Computed values

Calculations on BaC2 in P6/mmm with PET-MAD-S 1.6 (machine-learned potential) yield an average volume per atom of 12.4 Å³/atom.
With r²SCAN, we obtain for YAl4N5 in I4/mmm a mass per unit volume of 4.463 g cm⁻³, a nearest-neighbor distance averaged over all atoms of 1.970 Å, a length of lattice vector a of 3.092 Å, a c of 20.77 Å and an average nearest-neighbor distance at the 6-coordinate Al site of 2.129 Å.
With GW (G0W0@PBE), we obtain for tin monosulfide in #62 (-2% strain applied along the [001] axis) a calculated E$_{g}$^dir of 1.043 eV. In experiments on unstrained SnS (orthorhombic, Pnma), the smallest direct gap is 1.3 eV (approximate).
With GGA-PBE, we obtain for HfVN2 in Pmmm (-2.25% biaxial strain in the (001) plane, other dimensions held) a magnetic moment of 0.00 μB/atom.
With GGA-PBEsol, we obtain for the tantalum niobium nitride TaNb$_{2}$N$_{3}$ in #38 (-1.5% strain applied along the [100] axis) a N(E) within ~0.2 eV of E$_{F}$ of 0.101 states/eV per atom, an energy difference ΔE with respect to the unstrained lattice of 6.125 meV/atom and a uniaxial stress σ (positive in tension) of -11.98 GPa.
Calculations on NbPtS$_{2}$Se$_{2}$ in #12 with LDA yield a N(E) within ~0.2 eV of E$_{F}$ of 0.595 states/eV per atom.
Calculations on Ge$_{2}$SbGaTe$_{5}$ in #156 with r²SCAN (remark: doubtful: it includes the strain energy of another functional's geometry) yield an enthalpy of formation of -0.09 eV/atom.
With HSE06@PBE, we obtain for HgAsNI$_{2}$ in #38 a calculated energy gap of 1.95 eV.
With AM05, we obtain for sodium nickel oxide in #14 a magnetic moment of 0.25 μB/atom.
Calculations on ordered NbAs$_{0.5}$P$_{0.5}$ in #44 ((001) plane strained biaxially by -1%) with PET-OMAD-S (machine-learned potential) yield an average volume per atom of 16.2 Å³/atom.
With GGA-PBEsol, we obtain for RuCoPtSi6 in I4mm (remark: doubtful: it includes the strain energy of another functional's geometry) an enthalpy of formation of -0.45 eV/atom.
Calculations on ordered InP$_{0.5}$Sb$_{0.5}$ in #160 with GGA-PBE yield a mass per unit volume of 5.071 g cm⁻³, a nearest-neighbor distance averaged over all atoms of 2.659 Å, a length of lattice vector a of 4.449 Å, a c of 21.91 Å and an average nearest-neighbor distance at the 4-coordinate Sb site of 2.813 Å.
Calculations on tungsten trioxide in #221 ((001) plane strained biaxially by -1%) with r²SCAN (remark: doubtful) yield a reciprocal of the direction-averaged inverse hole effective mass of 1.634 m0.
With PBE+D3(BJ), we obtain for TaNb3S8 in P2/m an enthalpy of formation of -1.13 eV/atom.
With r²SCAN, we obtain for a free-standing 2D crystal of GeSb$_{2}$Se$_{4}$ (+2% in-plane uniaxial strain perpendicular to the shortest lattice vector, other dimensions fixed) (remark: doubtful) a conduction band minimum below the vacuum level of 4.85 eV.
Calculations on ordered TiSi$_{0.5}$Ge$_{0.5}$ in #47 ((001) plane strained biaxially by +0.5%) with r²SCAN yield an average volume per atom of 15.3 Å³/atom.
With rSCAN, we obtain for SnGe$_{3}$SSe$_{3}$ in #6 (uniaxial strain ∥ [010]: +3.6%, transverse dimensions constant) a calculated energy gap of 0.99 eV.
With LDA+U, we obtain for the magnesium cadmium zinc oxide Mg$_{2}$CdZnO$_{4}$ in #156 (ordered P3m1 structure with 10% unlike-atom pairs) (remark: doubtful: it includes the strain energy of another functional's geometry) an E − E(P3m1 order, 40% unlike pairs) of 5.435 meV/atom.
With PBE0@PBE, we obtain for ordered Mg$_{0.5}$Zn$_{0.5}$O in #166 (+2.4% strain applied along the [0001] axis) a calculated E$_{g}$^dir of 5.050 eV. Experiment gives Mg0.5Zn0.5O (alloy, P63mc) a band gap of 4.5 eV (film).
Calculations on Mg$_{2}$SnSiO$_{6}$ in #9 with MACE-MPA-0 (machine-learned potential) yield a Voigt–Reuss–Hill shear modulus of 48.04 GPa, an E$_{Hill}$ of 120.7 GPa, a Poisson's ratio (Hill) of 0.257, a longitudinal sound speed in the polycrystalline material of 6.031 km s⁻¹, a polycrystalline shear wave velocity of 3.451 km s⁻¹ and an elastic Debye temperature θ$_{D}$ of 498.7 K.
Calculations on ordered Ga$_{0.5}$Al$_{0.5}$N in #156 (ordered P3m1 structure with 50% unlike-atom pairs) with optB86b-vdW (remark: doubtful: it includes the strain energy of another functional's geometry) yield an E − E(P3m1 order, 25% unlike pairs) of 1.080 meV/atom.
Calculations on rhombohedral germanium telluride with r²SCAN (remark: without LO-TO splitting) yield a highest-frequency Γ mode without LO–TO splitting of 157 cm⁻¹. Experiment gives GeTe (R3m) a highest zone-centre phonon of 140 cm⁻¹ (rhombohedral, A1 mode, Raman).
With SCAN, we obtain for intermetallic Pt$_{3}$Hg in #221 a N(E) within ~0.2 eV of E$_{F}$ of 0.971 states/eV per atom and a Fermi velocity averaged over the Fermi surface of 3.989 10⁵ m/s.
With PET-MAD-S 1.6 (machine-learned potential), we obtain for the cesium gold cadmium sulfide Cs$_{2}$Au$_{4}$CdS$_{4}$ in #72 an average volume per atom of 28.0 Å³/atom.
With GGA-PBEsol, we obtain for ordered Ti$_{0.75}$Hf$_{0.25}$Si in #47 (in the Ti$_{3}$VSi$_{4}$ lattice) a nearest-neighbor distance averaged over all atoms of 2.550 Å and an average nearest-neighbor distance at the 12-coordinate Hf site of 2.728 Å.
With MACE-MPA-0 (machine-learned potential), we obtain for the lanthanum lutetium titanium oxide LaLu$_{2}$TiO$_{6}$ in #156 an enthalpy of formation of -3.41 eV/atom.
Calculations on B2 TiZn in Pm-3m (started as CsCl type) with r²SCAN yield a bulk modulus K of 126 GPa.
Calculations on β-brass (CuZn) in #221 with GGA-PBE (remark: without LO-TO splitting) yield a highest-frequency Γ mode without LO–TO splitting of 196 cm⁻¹.
With MACE-MPA-0 (machine-learned potential), we obtain for the gold gallium selenide AuGaSe$_{2}$ in #156 an average volume per atom of 26.3 Å³/atom.
With LDA, we obtain for the magnesium tin zinc oxide MgSnZn$_{2}$O$_{4}$ in #8 (+4.5% strain applied along the [001] axis) an average volume per atom of 12.2 Å³/atom.
Calculations on Al4PAsSb2 in I-4 with LDA yield an elastic constant C$_{13}$ of 51.85 GPa, an elastic constant C$_{33}$ of 99.38 GPa, an elastic constant C$_{44}$ of 47.05 GPa, a Poisson's ratio (Hill) of 0.274, an empirically predicted hardness H$_{V}$ of 5.445 GPa and a longitudinal sound speed in the polycrystalline material of 5.496 km s⁻¹.
With WC, we obtain for intermetallic WMoCo$_{2}$Al$_{4}$ in #25 (remark: not the ground state; doubtful: it includes the strain energy of another functional's geometry) an enthalpy of formation of -0.09 eV/atom.